compound	symmetry	method	average volume per atom [Å³ per atom]	experimental value
Mg2PtIn8	P4/mmm	r2SCAN	24	-
LaMg₇Cu₅	Imm2, orthorhombic	r2SCAN	18	-
RbKTe₂	P-62m, hexagonal	r²SCAN+rVV10	44	-
B2 YIr	Pm-3m	r2SCAN	20	volume = 19.65 Å³/atom (diffraction)
Ca₂Pd₃Sn₅	Cmc2₁, orthorhombic	r2SCAN	22	-
MgGaRhO₄	P4₁22, tetragonal	r2SCAN	11	-
Ag₂GaAl	C2/c, monoclinic	r2SCAN	17	-
Mn₂₁Ru₂C₆	Fm-3m, cubic	r2SCAN	11	-
SrCuCmS₃	Cmcm, orthorhombic	r2SCAN	23	-
C15H14N2	Fdd2	r²SCAN+rVV10	9	-
LaNdCu₂O₂S₂	P4mm, tetragonal	r2SCAN	17	-
Ti2TaPt5	Ibam	r2SCAN	16	-
CaLa₄Te₅	I4/m, tetragonal	r²SCAN+rVV10	33	-
BaInSe₂	P2₁/c, monoclinic	r²SCAN+rVV10	34	-
TiNbO₄	Cmmm, orthorhombic	r²SCAN+U	11	-
NiCu₆Au	P4/mmm, tetragonal	r2SCAN	12	-
Y₂Ti₂Ge₂N	I4/mmm, tetragonal	r2SCAN	18	-
CaIn₂S₄	P4₁22, tetragonal	r2SCAN	24	CaIn2S4 (Fd-3m): volume = 22.33 Å³/atom (diffraction)
Rb4Mg3VF12	Im-3m	r²SCAN+U	14	-
Mg₂Ag₂Zn₃	C2/m, monoclinic	r2SCAN	17	-
C12H8CuIN2	P-1	r²SCAN+rVV10	11	volume = 11.80 Å³/atom (293 K, diffraction)
Bi₁₂O₁₆F₅	P-1, triclinic	r2SCAN	16	-
CaCoRuAs₂	I-4m2, tetragonal	r2SCAN	18	-
CaYAgTeSe2	Cmcm	r²SCAN+rVV10	26	-